matlockite-type SrFCl [P4/nmm]; PET-MAD-S 1.6 (machine-learned potential); V/N: 19.9 Å^3/atom [experimental value: volume 19.74 Å³/atom (diffraction)]
KLaNb2O6 (potassium lanthanum niobium oxide) [P4/mmm, No. 123]; LDA (remark: doubtful: it includes the strain energy of another functional's geometry); formation energy per atom: -3.14 eV atom⁻¹
NaLaAlTaO6 [F-43m]; CHGNet 0.3.0 (machine-learned potential); bulk modulus: 173 GPa
magnesium germanium nitride [R3m, No. 160], biaxially strained by -0.75% in the (0001) plane; PBEsol; strain perpendicular to the (0001) plane: 0.287 %
Pb2HfZrO6 (lead hafnium zirconium oxide) [Amm2, No. 38], at a pressure of 12 GPa; PBE; a-axis lattice constant: 8.121 angstrom; b-axis length: 5.783 angstrom; c-axis length: 5.827 angstrom; mass density: 9.469 g/cm3; average nearest-neighbor distance ⟨dNN⟩: 2.088 angstrom; average nearest-neighbor distance at the 12-coordinate Pb site: 2.908 angstrom
W-Mo compound W3Mo [R-3m, No. 166], ε_biax = +2% in the (0001) plane, all other strains zero; r2SCAN; density of states within about 0.2 eV of the Fermi energy: 0.441 states/eV per atom; mean magnitude of the group velocity on the Fermi surface: 7.787 10⁵ m/s; E_strained − E_unstrained: 26.64 meV atom⁻¹; half-trace of the in-plane stress tensor (compression negative): 12.94 GPa
InGaS2 [P-3m1], +0.75% biaxial strain in the (0001) plane; PBE+D3(BJ) (remark: doubtful); static k value: 9.6
GaCoO3 (gallium cobalt oxide) [Pm-3m, No. 221]; PBEsol; density of states within about 0.2 eV of the Fermi energy: 0.714 states/eV per atom; spin polarisation near the Fermi level: -63.11 %
B3NPAs [Cm, No. 8]; GFN1-xTB (tight binding) (remark: without LO-TO splitting); top zone-centre optical mode: 919 cm-1
strontium diiodide [Pnma, No. 62], uniaxial strain ε = -1.5% along [100]; PBE; distance from strontium to the furthest atom in its first coordination sphere: 3.468 angstrom; ⟨ε⊥⟩: 0.457 %
Hf5S6Se4 [Cm, No. 8], biaxially strained by -2% in the (001) plane; r2SCAN (remark: doubtful); me*: 0.46 mₑ
GeSi6C [Pm], +2% biaxial strain in the (010) plane; PBEsol; distance from carbon to the furthest atom in its first coordination sphere: 2.117 angstrom; strain perpendicular to the (010) plane: -1.355 %
Al3SbAs2 [I-4m2]; PBEsol; polycrystalline transverse sound velocity: 2.995 km s⁻¹; θD^el: 340.0 K
Mg4GeSiO8 [P3m1]; rigid-ion Morse (force field); polycrystalline shear modulus in the Voigt-Reuss-Hill approximation: 49.31 GPa; E_Hill: 128.6 GPa; second-order elastic constant C11: 145.7 GPa; second-order elastic constant C12: 80.87 GPa; second-order elastic constant C13: 64.83 GPa; second-order elastic constant C33: 311.9 GPa
MoN [P63/mmc]; r2SCAN (remark: doubtful: it includes the strain energy of another functional's geometry); E − E(P63mc): 6.56 meV atom⁻¹
Zn3Cd3TeS2Se3 [P31m, No. 157]; PBE; second-order elastic constant C13: 32.16 GPa; second-order elastic constant C33: 95.37 GPa; second-order elastic constant C44: 16.88 GPa; Voigt-Reuss-Hill Poisson ratio ν_VRH: 0.327; aggregate compressional wave velocity VP: 3.864 km s⁻¹; polycrystalline transverse sound velocity: 1.959 km s⁻¹
In2AsSb [P-4m2, No. 115], biaxially strained by +2% in the (001) plane; PBEsol (remark: doubtful); E_strained − E_unstrained: 4.386 meV atom⁻¹
LiVF4 [I41md], +3.6% biaxial strain in the (100) plane; SevenNet-l3i5 (machine-learned potential); V/N: 12.2 Å^3/atom
chalcopyrite copper aluminium disulphide; WC (remark: doubtful: it includes the strain energy of another functional's geometry); formation energy per atom: -0.84 eV atom⁻¹
SiGe [P-3m1, No. 164], uniaxial strain ε = -4.5% along [0001]; GFN1-xTB (tight binding) (remark: doubtful: the gap is so narrow that the bands may be crossed or inverted); calculated energy gap: 0.14 eV [experimental value: Si0.5Ge0.5 (alloy, amorphous): optical gap 1.45 eV (film, hydrogenated a-Si,Ge:H, about 50 at.% Ge, glow discharge, Tauc plot)]
Mn-Fe compound MnFe [P4/mmm, No. 123], uniaxial strain ε = +2.4% along [001]; MEAM (force field); V/N: 12.1 Å^3/atom
CrLaAsS [P4/nmm, No. 129]; PBE; density of states within about 0.2 eV of the Fermi energy: 0.228 states/eV per atom; max. atomic spin moment ms: 3.050 μ_B
CoHfGe2Si2 [C2, No. 5], at a pressure of 5 GPa; PET-OMat-S (machine-learned potential); V/N: 14.8 Å^3/atom
Mn-Fe-Co-Pt compound MnFeCo3Pt3 [P4mm, No. 99]; WC; calculated energy gap: 0.00 eV
GaIn2P2As [Imm2, No. 44]; PBE; formation energy per atom: -0.26 eV atom⁻¹
Al2AsSb [R3m, No. 160], biaxially strained by +1.6% in the (10-10) plane; SevenNet-0 (machine-learned potential); lowest zone-centre optic mode frequency (negative when imaginary): 65.24 cm-1
Pb2SSe [R-3m, No. 166], ε_biax = +3% in the (11-20) plane, all other strains zero; PBE; calculated energy gap: 0.50 eV [experimental value: unstrained PbS0.5Se0.5 (alloy, Fm-3m): band gap 0.33 eV (300 K)]
HfSi4CGe4 [R3m, No. 160]; LAK; density of states within about 0.2 eV of the Fermi energy: 0.393 states/eV per atom
ZrHfSe4 (zirconium hafnium selenide) [Cmmm, No. 65]; PBE; formation energy per atom: -1.20 eV atom⁻¹
Sr2InTaO6 [Fm-3m]; r2SCAN (remark: doubtful); me*: 1.78 mₑ
Bi4Ge (bismuth germanide) [I4/mmm, No. 139]; PBE; mass density: 10.18 g/cm3; average nearest-neighbor distance ⟨dNN⟩: 3.218 angstrom; a-axis lattice constant: 3.779 angstrom; c-axis length: 20.75 angstrom; average nearest-neighbor distance at the 8-coordinate Ge site: 3.158 angstrom
Al4Se3S [P3m1]; mBJ; direction-averaged hole mass mh (harmonic mean): 0.719 mₑ